How well do first-principles methods describe NiC4O4·4H2O (C2/c)?

Volume: calculated: r²SCAN+U+rVV10 8.92 Å³/atom | measured: 9.29 Å³/atom (298 K, diffraction)